Simulation summary

1. orthorhombic Ni3 Y2(110) [Cmce], film 8.8 angstroms in thickness: PBEsol density of states within about 0.2 eV of the Fermi level 0.820 states/eV per atom
2. triclinic ordered OsSbTe$_{0.25}$S$_{0.75}$ [P1]: PBEsol hole mass (harmonic mean over directions) 0.896 m_e, energy of mixing from OsSbTe and OsSbS in the P21/c structure 49.76 meV/atom
3. monoclinic Ca3 Cu2 Ga9 [C2/m], neutral missing Ga atom (6-fold site), supercell of 28 atoms: AM05 density of states within about 0.4 eV of the Fermi level 0.310 states/eV per atom
4. rhombohedral O2 Sn1 V1(11$\bar{2}$0) [R$\bar{3}$m], film 6.1 angstroms in thickness: PBEsol (remark: doubtful: the cells may be in different spin or electronic states, so their differences needn't come from the stated change) net magnetic moment 0.2 μB/atom
5. cubic perovskite barium stannate: HISS calculated widest gap near the Fermi level 3.597 eV, calculated gap between filled and empty levels 3.597 eV; vs experimental value: band gap 3.17 eV (cubic perovskite, single crystal, 5 K, optical absorption)
6. monoclinic Ca1 P1 Zn1(001) [C2/m], film 12.5 angstroms in thickness: HSE06 calculated smallest direct gap 1.476 eV
7. triclinic Al2 As4 Ga5 P3 [P1], substitutional Ge impurity at the Al site (next to 4 As), substitution level 1/4: PBEsol (remark: doubtful) substitution energy 1.6 eV
8. Sc3ZnAl3Si2 [P-62m], (10-10) surface, 17.4 Å film: PBEsol surface energy 1.5 J/m2
9. monoclinic Ag3 Ba1 Sb2(100) [C2/m], film 7.9 angstroms in thickness: PBEsol surface energy 0.7 J/m2
10. CsTaP2O8 [C2/m], neutral P interstitial, 48-atom cell: DD-RSH-CAM (remark: doubtful) calculated widest gap near the Fermi level 3.960 eV
11. monoclinic Co3 Fe2 Ni2(100) [C2/m], film 7.7 angstroms in thickness: TM density of states within about 0.2 eV of the Fermi level 0.867 states/eV per atom, spin polarisation near the Fermi level -63.62 %, largest spin moment on one atom 3.041 μB
12. orthorhombic ordered Ge$_{0.5}$Si$_{0.5}$O$_{2}$ [Cmmm], substitutional Br impurity at the O site (next to 1 Ge and 2 Si), substitution level 1/16: PBEsol substitution energy 7.2 eV
13. HgZnSeTe [P-4m2], Li substituting for Zn (next to 4 Se), 1 in 8: r²SCAN substitution energy -0.4 eV
14. LaPt2SnP [P4/nmm], (110) surface, 6.7 Å film: HSE06 work function 4.0 eV
15. orthorhombic Cr1 In2 Se4 [Imma]: PBEsol formation energy -0.4 eV/atom
16. tetragonal C3 Hf1 Ti2(110) [I4/mmm], film 13.3 angstroms in thickness: BEEF-vdW calculated band gap 0.0 eV
17. Ba2PbF6 [Immm], (001) surface, 19.2 Å film: HISS electron affinity 0.4 eV
18. monoclinic Fe2 Ni4 Pt3 [C2/m]: r²SCAN longitudinal speed of sound in a polycrystal 4.821 km/s, transverse speed of sound in a polycrystal 2.357 km/s, elastic Debye temperature 338.4 K
19. wolframite-type magnesium tungstate [P2/c], substitutional Y impurity at the Mg site, substitution level 1/4: HSE06 lattice constant a 4.800 Å, lattice constant b 5.722 Å, lattice constant c 5.007 Å, mean distance from the doped site to its 6 nearest neighbours 2.239 Å, change in volume per atom 4.751 %
20. monoclinic ordered Mg$_{0.25}$Zn$_{0.75}$S(010) [Cm], film 5.8 angstroms in thickness: HSE06 calculated band gap 3.9 eV; vs experimental value: Mg0.25Zn0.75S (alloy, P63mc): band gap 3.95 eV (film, 300 K, optical transmission)
21. cubic Al1 Fe2 Mo1 [Fm$\bar{3}$m], substitutional Cr impurity at the Mo site, substitution level 1/8: r²SCAN (remark: not the ground state; doubtful) density of states within about 0.4 eV of the Fermi level 0.609 states/eV per atom, spin polarisation near the Fermi level 38.22 %, net spin moment of the cell 7.356 μB, largest spin moment on one atom 2.549 μB
22. rock-salt AgF [Fm-3m], (001) surface, 7.3 Å film: LDA (remark: doubtful: it includes the strain energy of another functional's geometry) surface energy 0.5 J/m2
23. cubic Co1 Ga1 Mo1 [F$\bar{4}$3m], substitutional Re impurity at the Mo site, substitution level 1/8: HSE06 calculated gap between filled and empty levels 0.000 eV
24. tetragonal Cu1 In4 Pd1(100) [I422], film 9.9 angstroms in thickness: HSE06 (remark: doubtful: it includes the strain energy of another functional's geometry) surface energy 0.8 J/m2